Simulation summary

formula & space group & expt. & method & remark & formation energy [eV/atom] \\
\hline
orthorhombic ordered Hf$_{0.5}$Zr$_{0.25}$Ti$_{0.25}$O$_{2}$ & No. 21 & - & PW91 & doubtful: it includes the strain energy of another functional's geometry & -3.5 \\
trigonal Co-Ni-Sn compound CoNiSn$_{2}$ & No. 164 & - & DFT (PBE) & - & 0.0 \\
CsSnF3 & Pm-3m & - & PBE+D3(BJ) & doubtful: it includes the strain energy of another functional's geometry & -2.5 \\
hexagonal tantalum(III) nitride & No. 186 & TaN (hexagonal): formation enthalpy -251 kJ/mol (298 K) & BLYP & doubtful: it includes the strain energy of another functional's geometry & -1.0 \\
tetragonal LaNi$_{2}$Ge$_{2}$ (lanthanum nickel germanide) & No. 139 & - & DFT (PBE) & - & -0.7 \\
rhombohedral BiSb$_{3}$SeTe$_{5}$ & No. 160 & - & r2SCAN+D3(BJ)-ATM & doubtful: it includes the strain energy of another functional's geometry & -0.2 \\
tetragonal ordered Hg$_{0.5}$Mg$_{0.5}$S & No. 123 & - & PET-OMAD-S (machine-learned potential) & - & -0.7 \\
tetragonal BNO$_{4}$ & No. 82 & - & WC & - & -0.8 \\
SnSiGe2 & R3m & - & PBEsol+SOC & doubtful: it includes the strain energy of another functional's geometry & 0.1 \\
monoclinic Fe-Co-Pt-Ni compound FeCoPtNi & No. 10 & - & DFT-LDA & - & 0.0 \\
orthorhombic Ag$_{3}$Sb (silver antimonide) & No. 59 & formation enthalpy 0.841 kJ/mol (extrapolated from 350–500 K, at 298 K, by a solid-state galvanic cell) & DFT (PBEsol) & - & 0.0 \\
Pb2TiTaO6 & P4/mmm & - & vdW-DF-cx & - & -2.5 \\
rhombohedral Hf$_{3}$Si$_{3}$N$_{8}$ & No. 146 & - & DFT (PBEsol) & doubtful: it includes the strain energy of another functional's geometry & -1.5 \\
BaSrIrO4 & I4mm & - & DFT (PBEsol) & - & -2.0 \\
CsCl-type IrGa & Pm-3m & formation enthalpy -86.6 kJ/mol, or -0.4488 eV/atom (298 K, direct synthesis calorimetry) & RPBE & - & -0.4 \\
Nb3N2 & R-3m & - & DFT (PBEsol) & doubtful: it includes the strain energy of another functional's geometry & -1.2 \\